formula & space group & case & functional & remark & result & lab value \\
\hline
triclinic C$_{14}$H$_{10}$Br$_{4}$FeS$_{9}$ & P$\bar{1}$, triclinic & under an applied pressure of 4 GPa & r²SCAN0 & - & maximum site-projected spin moment 4.059 μ_B & - \\
orthorhombic VTa$_{7}$ & Pmmm, orthorhombic & biaxially strained by +1.6% in the (100) plane, cell otherwise fixed & r2SCAN & doubtful & total energy per atom referenced to zero strain 11.89 meV per atom & - \\
tetragonal AgRb$_{5}$O$_{2}$Se & P4/mmm, tetragonal & - & evGW@r²SCAN & - & calculated minimum direct band gap 3.438 eV & - \\
rhombohedral Al$_{3}$In$_{4}$P$_{4}$As$_{3}$ & R3m, rhombohedral & - & r2SCAN & - & mean atomic volume 24.5 Å³/atom & - \\
rhombohedral TaZrHfTe$_{6}$ & R3, rhombohedral & - & HSE06+D3(BJ) & - & calculated bandgap energy 0.00 eV & - \\
Cu2CdSiSe4 & I-42m & - & HSE06 & - & electron band mass 0.14 mₑ & - \\
tetragonal GaZnMn$_{2}$ & P4/mmm, tetragonal & - & PBEsol & - & net spin moment 1.30 μB/atom & - \\
tetragonal AlScCs$_{2}$F$_{4}$Cl$_{4}$ & I4/mmm, tetragonal & - & HSE06 & - & formation energy from the elements -2.88 eV per atom & - \\
orthorhombic TiCu$_{2}$BaS$_{4}$ & I222, orthorhombic & under an applied pressure of 4.5 GPa & sX-LDA & - & calculated bandgap energy 1.49 eV & - \\
WTa2S4Se2 & P-6m2 & -4.5% biaxial strain in the (0001) plane, other dimensions held & r²SCAN-L & - & average DOS within approximately ±0.2 eV of the Fermi level 0.533 states/eV per atom & - \\
orthorhombic InB$_{3}$N$_{4}$ & Amm2, orthorhombic & - & MS2 & - & electron band mass 0.78 mₑ & - \\
orthorhombic In$_{2}$Au$_{4}$SbBi & Cmme, orthorhombic & - & PBEsol & - & configurational energy (Fmmm ordering taken as zero) 8.316 meV per atom & - \\
tetragonal strontium hafnate & I4/mcm, tetragonal & uniaxial [110] strain of +0.75% & GLLB-SC & - & calculated minimum direct band gap 7.188 eV & SrHfO3 (Pnma): band gap 6.1 eV (film, spectroscopic ellipsometry) \\
triclinic C$_{12}$H$_{12}$N$_{2}$Te$_{2}$ & P$\bar{1}$, triclinic & under an applied pressure of 2 GPa & r2SCAN & - & reciprocal of the direction-averaged inverse hole effective mass 0.951 mₑ & - \\
monoclinic GdSbO$_{4}$ & P2/c, monoclinic & - & HSE06 & - & net spin moment 1.17 μB/atom & - \\
monoclinic ZnNiY$_{2}$ & P2$_{1}$/m, monoclinic & - & PBEsol & - & formation energy from the elements -0.37 eV per atom & - \\